Computed values

Compound & Symmetry & System & Method & Remark & Result & experiment \\
\hline
ordered W$_{0.25}$Mo$_{0.75}$Te$_2$ & Pm & - & rev-vdW-DF2 & - & mean atomic volume 26.9 Å^3/atom & - \\
α-ClCs & - & (001) plane strained biaxially by -0.75% & GGA-PBEsol & - & strain energy per atom 0.622 meV per atom; average in-plane normal stress (+ tensile, − compressive) -0.324 GPa & - \\
HfN$_2$Nb & Pmmn & - & PET-MAD-S 1.6 (machine-learned potential) & - & mean atomic volume 11.1 Å^3/atom & - \\
wurtzite ZnS & P63mc & - & PBE+D3(BJ) & - & frequency of the lowest Γ-point optical mode (negative values denote imaginary frequencies) 62.93 cm-1 & - \\
HfNTi & Cmmm & (100) plane strained biaxially by -1% & optB88-vdW & - & DOS near E$_F$ (about ±0.2 eV) 0.465 states/eV per atom; strain energy per atom 3.866 meV per atom; average in-plane normal stress (+ tensile, − compressive) -4.745 GPa & - \\
PbSSeZn & P3m1 & in the unit cell of CdZnSSe & DFT-LDA & - & computed bandgap 0.00 eV & - \\
MgTb4Ni & F-43m & - & GGA-PBE & - & a-axis length 13.64 Å & a = 13.621 Å (X-ray diffraction) \\
CrB-type VB & Cmcm & +0.75% biaxial strain in the (001) plane & GGA-PBE & - & DOS near E$_F$ (about ±0.2 eV) 0.314 states/eV per atom; average v$_F$ 3.828 10⁵ m/s; strain energy per atom 2.014 meV per atom; average in-plane normal stress (+ tensile, − compressive) 4.712 GPa & - \\
Cu$_2$O & Fm-3m & - & r²SCAN & - & mean atomic volume 11.0 Å^3/atom & Cu2O (Pn-3m): volume = 12.96 Å³/atom (diffraction) \\
AsGaPSb & Pmm2 & - & GGA-PBEsol & without LO-TO splitting & maximum zone-center phonon frequency (no LO-TO splitting) 314 cm-1 & - \\
BiNaO$_2$ & C2/m & - & MACE-MPA-0 (machine-learned potential) & - & heat of formation -1.41 eV per atom & - \\
F$_2$Mg & Imma & - & GGA-PBEsol & - & mean atomic volume 18.1 Å^3/atom & F2Mg (P42/mnm): volume = 10.88 Å³/atom (diffraction) \\